Computed values

monoclinic ZnTlCl3 (space group C2/m) by HSE12 -> computed minimum direct band gap 5.588 eV
InAl2AsSb2 (space group Imm2), (100) surface, 10.8 Å film by PBEsol+D3 -> computed minimum direct band gap 1.058 eV
K3NbSe2Te2 (space group Fmm2), (110) surface, 8.1 Å film by DFT (PBEsol) -> computed minimum direct band gap 1.558 eV
monoclinic Sr4O3F2 (space group C2/m) by HSE06 hybrid DFT -> computed minimum direct band gap 4.782 eV
monoclinic zirconium oxide(1 1 0) (space group C2/m), d_slab = 9.0 Å by HSE06 hybrid DFT -> computed minimum direct band gap 6.000 eV; vs measured: bulk ZrO2 (monoclinic, P21/c): smallest direct gap 5.3 eV (electron energy loss spectroscopy)
MgZn3Te4 (space group P3m1) by sX-LDA -> computed minimum direct band gap 1.965 eV; vs measured: MgZn3Te4 (alloy, F-43m): band gap 2.4 eV (UV-vis-NIR transmittance)
orthorhombic ScAsSe (space group Pnma) by HISS -> computed minimum direct band gap 1.293 eV, hole conductivity effective mass (directional harmonic mean) 0.364 m₀
tetragonal Al4GaN5 (space group I4/m) by r²SCAN+D4 -> computed minimum direct band gap 4.624 eV
monoclinic SbSeCl (space group C2/m), nanosheet, 4 ML by r²SCAN+D3(BJ)-ATM -> computed minimum direct band gap 1.321 eV
Pb3Sn2S4Se (space group I4mm), (100) surface, 8.3 Å film by DFT (PBEsol) -> computed minimum direct band gap 0.851 eV
orthorhombic InMgLiO3 (space group Imm2) by DFT (PBEsol) -> computed minimum direct band gap 2.801 eV
orthorhombic SnLiBr3 (space group Cmc2_1), nanosheet, 2 ML by r²SCAN+rVV10 -> computed minimum direct band gap 3.171 eV
orthorhombic scandium sesquitelluride(0 0 1) (space group Fddd), d_slab = 18.2 Å by TASK -> computed minimum direct band gap 1.082 eV
orthorhombic MgB2C2(0 0 1) (space group Pnnm), d_slab = 5.5 Å by HSE06 hybrid DFT -> computed minimum direct band gap 1.955 eV
monoclinic PtSnS3Se (space group Cm) by HISS+SOC -> computed minimum direct band gap 2.374 eV, hole conductivity effective mass (directional harmonic mean) 0.742 m₀
BaAgSbSe3 (space group P21/m), (001) surface, 9.0 Å film by r2SCAN meta-GGA -> computed minimum direct band gap 1.641 eV
tetragonal Rb4CsBr5(1 1 0) (space group I4/mmm), d_slab = 10.4 Å by HSE06 hybrid DFT -> computed minimum direct band gap 5.254 eV
tetragonal PbZrO4(1 0 0) (space group I4_1md), d_slab = 10.4 Å by HSE06 hybrid DFT -> computed minimum direct band gap 1.942 eV
Cu2HgSiSe2Te2 (space group Fmm2), (110) surface, 5.9 Å film by HISS -> computed minimum direct band gap 1.042 eV
tetragonal Rb2PoCl6(1 0 1) (space group I4/m), d_slab = 11.9 Å by r2SCAN meta-GGA -> computed minimum direct band gap 3.782 eV
AsP3 (space group Pm), sheet, 3 layers by HSE06+D3(BJ) -> computed minimum direct band gap 1.395 eV
wurtzite cadmium monoxide (space group P6_3mc) by HSE06 hybrid DFT -> computed minimum direct band gap 1.101 eV; vs measured: CdO (Fm-3m): smallest direct gap 2.26 eV (polycrystal, optical, degenerate n-type, annealed at 900 C, Burstein-shifted, photocurrent spectroscopy)
monoclinic Al4GaAs2Sb3(0 1 0) (space group Cm), d_slab = 8.4 Å by HSE06 hybrid DFT -> computed minimum direct band gap 1.501 eV
monoclinic Sn4GeSe10 (space group C2/m), nanosheet, 2 ML by HSE06+D3 -> computed minimum direct band gap 1.208 eV
tetragonal InMg2NaSe4(1 0 0) (space group I-42m), d_slab = 9.4 Å by HISS -> computed minimum direct band gap 2.590 eV
YGeS (space group P4/nmm), (101) surface, 6.9 Å film by HSE06 hybrid DFT -> computed minimum direct band gap 1.380 eV
monoclinic BiKO2(1 0 0) (space group C2/c), d_slab = 12.8 Å by HSE06 hybrid DFT -> computed minimum direct band gap 3.018 eV
rhombohedral PbPdF6(11-20) (space group R-3m), d_slab = 3.7 Å by HSE06 hybrid DFT -> computed minimum direct band gap 3.601 eV
rhombohedral AuBa2O2I (space group R-3m) by DFT (PBEsol) -> computed minimum direct band gap 2.128 eV
monoclinic InHg2AgS4 (space group Cm) by HSE06 hybrid DFT -> computed minimum direct band gap 0.684 eV, hole conductivity effective mass (directional harmonic mean) 0.319 m₀
monoclinic SnGeS3 (space group P2_1/c), nanosheet, thickness 1 layer by HSE06 hybrid DFT -> computed minimum direct band gap 2.731 eV, hole conductivity effective mass (directional harmonic mean) 1.657 m₀; vs measured: bulk SnGeS3 (P21/c): band gap 2.23 eV
monoclinic zirconium titanate (space group P2_1) by HSE06 hybrid DFT -> computed minimum direct band gap 4.330 eV; vs measured: ZrTiO4 (alloy, Pbcn): band gap 3.65 eV (diffuse reflectance at room temperature)